Calculated properties

| Formula | Symmetry | System | lab value | Method | Remark | V/N [A^3/atom] |
|---|---|---|---|---|---|---|
| Co2 Ni3 Pt1 | Amm2 | - | - | PBEsol | - | 11.3 |
| wurtzite InP | - | - | InP (F-43m): volume = 25.41 Å³/atom (diffraction) | r2SCAN | - | 25.7 |
| Ir3 Ru3 V2 | R-3m | 2 + 2 superlattice | - | r2SCAN | - | 13.6 |
| Fe2CoPt | P-6m2 | - | - | PBEsol | - | 12.3 |
| Ag1 Cu1 Rb2 Te2 | P-6m2 | - | - | HSE06 | - | 33.4 |
| S1 Se1 Ti2 | P-6m2 | 3 + 3 superlattice | - | PET-OMat-S (machine-learned potential) | - | 16.1 |
| AgPO2 | Pm | - | - | MACE-MPA-0+D3(BJ) (machine-learned potential) | doubtful: it relaxed to a cell whose proportions differ from the given one's by over 8% | 15.3 |
| Mn4FeCoGe2 | P-4m2 | 1 + 1 superlattice | - | MACE-MPA-0 (machine-learned potential) | - | 11.9 |
| Ag1 Ca1 Sr1 | Cmcm | - | - | MACE-MPA-0 (machine-learned potential) | - | 35.1 |
| SrPb2 | P-3m1 | - | - | PBEsol | - | 33.8 |
| Al3 Cu1 Pt1 Ru1 | Cmmm | 2 + 2 superlattice | - | r2SCAN | - | 13.5 |
| Cr1 O2 | R3m | - | Cr1 O2 (P42/mnm): volume = 9.50 Å³/atom (diffraction) | rev-vdW-DF2 | - | 9.6 |